First-principles data

Formula & Symmetry & System & Theory & Result & experiment \\
\hline
Ag$_2$NaS$_3$Sb & Cc, #9 & - & HSE06 & computed band gap 2.2 eV & - \\
NbSiP & P4/nmm & - & PBE & volume 15 Å³ per atom & - \\
Ca$_2$Li$_2$O$_{10}$Ta$_3$ & I4/mmm, #139 & - & r2SCAN & formation energy -3.0 eV per atom & - \\
F$_6$HfSr & R$\bar{3}$m, #166 & - & r²SCAN+rVV10 & computed band gap 7.5 eV & - \\
Eu$_2$F$_3$I & P4/nmm, #129 & - & r²SCAN+rVV10 & volume 21 Å³ per atom & - \\
Li6O(PO4)Cl & F-43m & - & the RPA on the volume (on PBEsol's orbitals) & volume by the RPA 10.67 Å³ per atom & - \\
Cl$_6$TcV & P$\bar{3}$1c, #163 & transition: Néel & r²SCAN+U+rVV10 fit to orders, Monte Carlo & Néel temperature by the fit to orders 115 K & - \\
Y3Ni2Ge3Si & Fdd2 & - & r2SCAN & formation energy -0.8 eV per atom & - \\
chalcopyrite AgInTe$_2$ & - & - & HSE06 & net magnetic moment 0.0 μB per atom & - \\
BIr$_4$Rh$_5$ & P$\bar{6}$m2, #187 & - & r2SCAN & formation energy -0.1 eV per atom & - \\
BeO$_4$S & F$\bar{4}$3m, #216 & - & r2SCAN & volume 15 Å³ per atom & BeO4S (I-4): volume 11.59 Å³/atom (diffraction) \\
LaOBr & P4/nmm & - & r2SCAN & bulk modulus 42 GPa & - \\
BC$_3$Lu$_3$ & P4/mmm, #123 & - & r2SCAN & density 9.79 g/cm³; energy above competing phases 5 meV/atom; cohesive energy 6.64 eV/atom; states at Fermi level 0.24 per eV per atom & - \\
Mn$_3$NZr & P4/mmm, #123 & - & r²SCAN+rVV10 & computed band gap 0.0 eV & - \\
Cl$_6$Cs$_2$KSc & R3, #146 & - & r²SCAN+rVV10 & formation energy -2.4 eV per atom & - \\
PbVO3 & P4mm & double counting: following, kelvin: 600 & PBEsol+DMFT at 600 K, paramagnetic & paramagnet's gap by DMFT 0.5 eV; paramagnet's largest lasting local moment along one axis by DMFT 1.0 μB; largest instantaneous local moment along one axis by DMFT 1.58 μB & - \\